First-principles data

cubic MgMo5Se8 in #216; HSE06; cell volume per atom: 21.2 A^3/atom
trigonal NaLiCuF6 in #149; HSE06; largest atomic spin magnetic moment: 0.675 Bohr magnetons
Au7Li in I4/mmm; PBEsol; cell volume per atom: 16.5 A^3/atom
monoclinic C13H11Br2N2Sb in #8, +1.6% biaxial strain in the (001) plane; LAK; computed band gap Eg: 2.26 eV
cotunnite-type CdF2, +2% biaxial strain in the (010) plane; HSE06; computed minimum direct energy gap: 4.944 eV; E_strained − E_unstrained: 3.772 meV/atom; average in-plane stress (σxx + σyy)/2 (tensile > 0): 2.618 GPa; vs expt.: unstrained CdF2 (Fm-3m): smallest direct gap 8.4 eV
MgCu2SiS4 in Pmn21, +0.75% biaxial strain in the (100) plane; CAM-B3LYP; computed minimum direct energy gap: 6.041 eV; vs expt.: unstrained MgCu2SiS4 (Pmn21): band gap 3.2 eV (powder, UV/Vis/NIR diffuse reflectance)
trigonal Cd5ZnS2Te4 in #156; Stillinger-Weber (force field); stiffness matrix element C44: 22.93 GPa; ν (Hill average): 0.288; longitudinal wave velocity of the polycrystalline aggregate: 3.825 km s⁻¹; shear sound speed (polycrystalline): 2.087 km s⁻¹; Debye temperature ΘD from the average sound velocity: 223.5 K
monoclinic Sr2CdO2I2 in #12; r2SCAN+rVV10; ΔHf: -2.26 eV/atom
rhombohedral H4SnNCl3 in #146, on the lattice of H4SnNBr3; TPSSh; computed band gap Eg: 4.02 eV
orthorhombic Zr2MnRh in #65; r2SCAN; ΔHf: -0.43 eV/atom
tetragonal MnPd5As in #123, -3% biaxial strain in the (001) plane; PBEsol (remark: not the ground state); a-axis lattice constant: 3.815 angstrom; lattice parameter c: 7.119 angstrom; volumetric mass density: 10.61 g/cc; ⟨dNN⟩: 2.535 angstrom; shortest Pd–neighbor distance in the first coordination shell: 2.471 angstrom; maximum distance from Pd to its first-shell neighbors: 3.140 angstrom
tetragonal CaCdZnSi2 in #119; PBEsol; near-Fermi-level density of states (DOS, window half-width ≈ 0.2 eV): 0.312 states/eV per atom
orthorhombic LuTaO4 in #36, +3% uniaxial strain along [001]; HSE06; computed minimum direct energy gap: 5.326 eV
FeGe2 in I4/mcm, +2% uniaxial strain along [100]; r2SCAN; magnetic moment per atom: 0.60 μB per atom
Ti2Pt6B in Fm-3m; BEEF-vdW; cell volume per atom: 15.2 A^3/atom
tetragonal SrAlBi2 in #123; r2SCAN+SOC; computed band gap Eg: 0.00 eV
YP in Pm-3m; LDA; near-Fermi-level density of states (DOS, window half-width ≈ 0.2 eV): 0.492 states/eV per atom
rhombohedral LuBiC3N6 in #146, +2% biaxial strain in the (0001) plane, other dimensions held; HSE06; computed band gap Eg: 3.98 eV
SrZn3Ga in I4mm, +0.75% biaxial strain in the (110) plane; LDA; near-Fermi-level density of states (DOS, window half-width ≈ 0.2 eV): 0.460 states/eV per atom
La5AgSe8 in I-4; r2SCAN; ΔHf: -2.10 eV/atom
trigonal SrIr2O6 in #162; MACE-MPA-0 (machine-learned potential) (remark: without LO-TO splitting); highest-frequency Γ mode without LO–TO splitting: 568 cm-1
tetragonal LaAgSe in #129; r2SCAN; volumetric mass density: 6.266 g/cc; ⟨dNN⟩: 3.031 angstrom; a-axis lattice constant: 5.010 angstrom; lattice parameter c: 6.878 angstrom; mean Ag-site bond distance (CN = 10): 3.435 angstrom
tetragonal TiNi4Zn2Ge in #123, P4/mmm order with 100% unlike pairs; r2SCAN; near-Fermi-level density of states (DOS, window half-width ≈ 0.4 eV): 0.628 states/eV per atom
C10H10Br2N2 in P-1, at 2 GPa; HISS; average electron effective mass: 1.60 m₀